DFT results

PET-OMAD-S (machine-learned potential) gives YSc2N3 in Immm an E_f of -1.97 eV per atom.
GGA-PBE gives BePb3S3Se in R3m (remark: doubtful: it includes the strain energy of another functional's geometry) an E_f of -0.41 eV per atom.
GGA-PBE gives ordered Hf0.25Zr0.75O2 in Amm2 (remark: doubtful: it includes the strain energy of another functional's geometry) an E_f of -3.44 eV per atom.
GGA-PBE gives ZnSnGe2O4 in I4mm (remark: doubtful: it includes the strain energy of another functional's geometry) an E_f of -1.22 eV per atom.
MACE-MPA-0+D3(BJ) (machine-learned potential) predicts that ordered InTe0.5Se0.5 in Cm (56% unlike-species pairs, Cm ordering) has an E_f of -0.38 eV per atom.
optB88-vdW gives ordered W0.5Mo0.5N in P-3m1 an E_f of -0.69 eV per atom.
LAK predicts that Ge4WPbO8 in P2/m (remark: doubtful: it includes the strain energy of another functional's geometry) has an E_f of -1.39 eV per atom.
Experiment gives GeBi4Te7 (P-3m1) a formation enthalpy of -191 kJ/mol (quantitative DTA). PET-MAD-S 1.6 (machine-learned potential) predicts that GeBi4Te7 in P-3m1 (remark: doubtful: it includes the strain energy of another functional's geometry) has an E_f of -0.23 eV per atom.
GGA-PBEsol gives GaY2BP4 in Pm an E_f of -0.70 eV per atom.
r²SCAN predicts that KYCuO3 in Imm2 has an E_f of -2.07 eV per atom.
MACE-MPA-0 (machine-learned potential) gives AgPd2AuSn2 in P3m1 an E_f of -0.25 eV per atom.
SevenNet-0 (machine-learned potential) predicts that Co2PdPtCu4 in P4mm has an E_f of 0.04 eV per atom.
PBE+U gives NaAgCrF6 in P321 an E_f of -2.53 eV per atom.
PET-OMat-S (machine-learned potential) gives FeCoPdNi in Pmmm an E_f of -0.03 eV per atom.
SevenNet-0 (machine-learned potential) gives Nb2VCN2 in P-3m1 an E_f of -0.80 eV per atom.
AM05 predicts that Na6CSe in P-6m2 (remark: doubtful: it includes the strain energy of another functional's geometry) has an E_f of 0.19 eV per atom.
SCAN predicts that ordered Mo0.5W0.5Te2 in P-6m2 (remark: doubtful: it includes the strain energy of another functional's geometry) has an E_f of -0.14 eV per atom.
GGA-PBE predicts that TaZrC2 in P4/mmm has an E_f of -0.79 eV per atom.
GGA-PBEsol predicts that CaZn3O4 in I-42m has an E_f of -1.82 eV per atom.
GGA-PBE predicts that Mg2CrIr5B2 in P4/mbm has an E_f of -0.41 eV per atom.
PET-OMat-S (machine-learned potential) predicts that Ni2PtPd in I4/mmm has an E_f of -0.04 eV per atom.
PBE+D3(BJ) predicts that CuGaSSe in P3m1 has an E_f of -0.21 eV per atom.
PBE+U gives CsMnW2O8 in P-1 an E_f of -2.15 eV per atom.
SevenNet-l3i5 (machine-learned potential) gives In2Ga3AlAs6 in P3m1 an E_f of -0.31 eV per atom.
GGA-PBE gives Pt8Ge3Si5 in Cm (remark: doubtful: it includes the strain energy of another functional's geometry) an E_f of -0.57 eV per atom.
DFT-LDA gives Ta3VSe10 in Pm an E_f of -0.35 eV per atom.
r²SCAN gives delafossite AuAlO2 in R-3m (remark: doubtful: it includes the strain energy of another functional's geometry) an E_f of -1.78 eV per atom.
rSCAN gives Hg5S3SeTe in Imm2 an E_f of -0.20 eV per atom.
optB88-vdW predicts that Ta2WSi6 in C222 (remark: doubtful: it includes the strain energy of another functional's geometry) has an E_f of -0.27 eV per atom.
MACE-MPA-0 (machine-learned potential) predicts that cubic BaSnO3 in Pm-3m (starting from the Pm-3m structure) has an E_f of -2.33 eV per atom.
vdW-DF-cx gives HfZrCo6B in P4mm (remark: doubtful: it includes the strain energy of another functional's geometry) an E_f of -0.38 eV per atom.
WC gives Sr2ZrVO6 in P4/mmm (remark: doubtful: it includes the strain energy of another functional's geometry) an E_f of -3.21 eV per atom.